Computed values

According to DFT (PBEsol), SiGe3 (P-4m2) has a volume of 22 Å³ per atom.
According to SCC-DFTB (tight binding), the (11-20) facet of Ag (metallic silver) (R-3m) (thickness t = 5.7 Å) has a surface energy of 1.2 J/m². Experimentally, Ag (Fm-3m) has a mean surface energy of 1.14 J/m².
At the DFT (PBE) level, B33 HfNi shows a lattice constant a of 3.259 Å, a lattice constant b of 9.820 Å, a lattice constant c of 4.068 Å, a density of 12.10 g/cm³, a mean distance to the nearest neighbour of 2.641 Å and a shortest distance between two atoms of 2.618 Å. As measured, it has a = 3.22, b = 9.82, c = 4.12 Å (cell quoted from ICSD entry 638689, on the paper's own axes).
According to DFT (PBE), the Al_Si defect in NbSiC2 (R3m) (dopant: Al, 25%) has a density of states within about 0.4 eV of the Fermi level of 0.353 states/eV per atom.